DFT results

Formula, Symmetry, Case, Functional, Remark, Result, measured
hcp Ru, No. 194, "(101̄0)-oriented surface, 11.7 Å film", PW91, -, D(E) averaged from about 0.2 eV below to about 0.2 eV above E_F 1.138 states/eV per atom, -
In3GaTe4, Pm, "sheet, 2 layers", HSE06@PBE, -, "calculated direct gap E_g,dir 1.484 eV", -
wurtzite SiGe, No. 186, "(101̄0)-oriented surface, 16.9 Å film, hydrogen-capped", DFT (PBEsol), -, "distance between the slab's top and bottom atomic planes, not counting H 14.60 Å; shortest distance between non-H atoms 2.390 Å", -
Na₂PS₃, No. 12, "(110)-oriented surface, 5.6 Å film", DFT (PBE), -, "calculated direct gap E_g,dir 3.197 eV", -
Ge₅STe₄, No. 8, "(010)-oriented surface, 6.1 Å film", DFT (PBEsol), -, E_vac − E_CBM 4.3 eV, -
Al-Cu compound AlCu, No. 166, "neutral interstitial carbon (Cᵢ), 32-atom cell", DFT (PBE), -, largest atomic shift in the host crystal 0.127 Å, -
Ru-Fe compound RuFe, No. 221, -, MACE-MPA-0 (machine-learned potential), -, volume 13 Å³/atom, -
MoPt2-type Ni₂V, -, "(010)-oriented surface, 8.8 Å film", DFT (PBE), doubtful: it includes the strain energy of another functional's geometry, E_surf 2.9 J m⁻², -
Sn₃GeO₈, No. 47, "neutral oxygen vacancy (V_{O}) (site 1 of 4), 24-atom cell, from the pure elements", vdW-DF-C09, -, ΔE_f 3.7 eV, -
hexagonal close-packed Pb, -, "(0001)-oriented surface, 5.8 Å film", DFT (PBE), -, E_surf 0.2 J m⁻², "Pb (fcc, Fm-3m): mean surface energy = 0.56 J/m²"
K-Sr-Bi compound K₅Sr₂Bi₃, No. 139, "(100)-oriented surface, 11.5 Å film", PET-OMat-S (machine-learned potential), -, E_surf 0.3 J m⁻², -
wurtzite BeO, P63mc, "Li substituting for Be, under +2.4% of biaxial strain in the (0001) plane, 12.5% Li", revPBE+D3(BJ), -, total spin magnetic moment of the cell 1 μB; largest local magnetic moment (spin contribution) 0.245 μB, -
GeSi₂, No. 119, "neutral silicon vacancy (V_{Si}) (next to 4 Si), 30-atom cell", DFT (PBEsol), -, mean outward relaxation of the nearest neighbours around the defect -0.400 Å; largest atomic shift in the host crystal 0.410 Å, -
zinc blende ZnS, No. 216, "(110)-oriented surface, 15.4 Å film", PET-OMAD-S (machine-learned potential), -, E_surf 0.5 J m⁻², -
Al₂GaSb₂As, No. 44, "(100)-oriented surface, 6.4 Å film", r2SCAN+D3(BJ), doubtful: it includes the strain energy of another functional's geometry, E_surf 0.8 J m⁻², -
α-PbO2-type GeO2, Pbcn, -, HSE06@PBE, -, "calculated direct gap E_g,dir 3.538 eV", "GeO2 (rutile, P42/mnm): band gap = 4.68 eV (10 K, optical absorption)"
Ga3P2As, Cm, "neutral Ga vacancy (site 4 of 6), 36-atom cell", r2SCAN meta-GGA, -, calculated widest band gap in the vicinity of the Fermi level 1.165 eV; calculated gap between the highest occupied and lowest unoccupied levels 0.000 eV, -
HfSiC₂, No. 156, "lanthanum dopant on a hafnium site (La_{Hf}) (site 3 of 3), 1 in 12", rSCAN, doubtful: it includes the strain energy of another functional's geometry, energy of substitution 3.0 eV, -
PdPt₃S₄ (palladium platinum sulfide), No. 69, "neutral sulfur vacancy (V_{S}), 24-atom cell, from the pure elements", DFT (PBEsol), -, ΔE_f 3.5 eV, -
Mg5ZnO6, C2/m, "(100) surface, 12.7 Å film", RPBE, -, valence band maximum below the vacuum level 4.7 eV, -
CdHg3Te4, P-43m, -, PBE+D3(BJ), -, "E_mix (ref. HgTe and CdTe, both F4̄3m) -1.004 meV atom⁻¹", -
BiS₂ (bismuth sulfide), No. 12, "(001)-oriented surface, 22.0 Å film", DFT (PBE), -, E_vac − E_CBM 3.9 eV, -
zinc blende InN, -, "(110)-oriented surface, 3.5 Å film", DFT-LDA, -, valence band maximum below the vacuum level 5.8 eV, -
HfTaSi₂ (hafnium tantalum silicide), No. 166, "(112̄0)-oriented surface, 7.3 Å film", DFT (PBEsol), -, avg. NN distance r_NN 2.522 Å; distance between the top and bottom atomic planes of the slab 6.062 Å; minimum distance between any two atoms 2.428 Å, -